formula & symmetry & system & method & theoretical minimum direct band gap [eV] & lab value \\
\hline
MoS₈W₃ & P6̄m2, No. 187 & -2.25% biaxial strain in (0001), no Poisson relaxation & DFT-LDA & 1.779 & Mo0.25W0.75S2 (alloy, P63/mmc): band gap = 2.27 eV (1 layer, 300 K, scanning tunnelling spectroscopy) \\
BaBiNaO₆Ti & F4̄3m, No. 216 & at 12 GPa & GGA-PBE & 1.159 & - \\
β-Y2Si2O7 & C2/m & +0.5% uniaxial strain along [010] & GGA-PBEsol & 4.815 & - \\
O₂Sn & P3̄m1, No. 164 & - & PBE+D3 & 1.843 & O2Sn (P42/mnm): band gap = 3.6 eV (n-type) \\
zinc-blende AlAs & F-43m & +1% biaxial strain in the (001) plane, other dimensions held & GW (G0W0 from PBE) & 2.270 & unstrained AlAs (F-43m): smallest direct gap = 3.0 eV (298 K) \\
Janus SSeSn & - & (0001)-plane biaxial strain: +1.6% & HSE06@PBE & 1.544 & - \\
La₂O₅Ti & Pnma, No. 62 & - & r2SCANh & 4.887 & - \\
Cl₃Ge₂I₃Rb₂ & Pmmm, No. 47 & - & HSE06@PBE & 0.822 & - \\